crystal	space group	system	functional	remark	result	lab value
cubic Fe$_{2}$NiAu$_{3}$	Fd$\bar{3}$m, no. 227	-	DFT-PBE	-	net magnetic moment 1.04 μB/atom	-
α-gallia	-	+0.75% uniaxial deformation along [1$\bar{1}$00]	DFT (LDA)	-	volume 9.6 Å³/atom	unstrained Ga2O3 (C2/m): volume = 10.44 Å³/atom (273 K, diffraction)
orthorhombic Ti$_{3}$Mn$_{3}$InSb	Amm2, no. 38	-	DFT-r2SCAN	doubtful	net magnetic moment 0.74 μB/atom	-
hexagonal Ca$_{6}$GaN$_{5}$	P6$_{3}$/mcm, no. 193	-	DFT-HSE06	-	theoretical smallest direct gap 1.809 eV	-
rhombohedral dichromium trisulfide	-	-	DFT-PBEsol	not the ground state; doubtful: the gap is so narrow that the bands may be crossed or inverted	theoretical band gap 0.06 eV	band gap = 0.98 eV (powder, UV-Vis absorption)
Pb5Ge2Si5	Pmm2	-	DFT-PBE	-	volume 29.3 Å³/atom	-
monoclinic PdAuAg$_{6}$In$_{4}$	Cm, no. 8	-	PET-OMat-S (machine-learned potential)	-	lowest optical phonon at the zone centre (negative if imaginary) 41.76 cm⁻¹	-
orthorhombic SmMoFe$_{11}$	Imm2, no. 44	-	DFT-PBE	-	formation energy 0.01 eV/atom	-
cubic ordered Si$_{0.375}$Ge$_{0.625}$	P$\bar{4}$3m, no. 215	-0.5% (001) biaxial strain	DFT (LDA)	without LO-TO splitting	highest zone-center phonon frequency 413 cm-1	-
BiCuSeO	P4/nmm	-3% biaxial strain in the (110) plane, other dimensions held	DFT-r2SCAN	doubtful	mean electron effective mass 0.24 m_e	-
hexagonal ZrNiCu	P$\bar{6}$2m, no. 189	-	DFT-PBE	-	volume 15.1 Å³/atom	-
hexagonal Sb$_{3}$NTe$_{3}$	P$\bar{6}$2m, no. 189	-	DFT-PBEsol	-	formation energy 0.15 eV/atom	-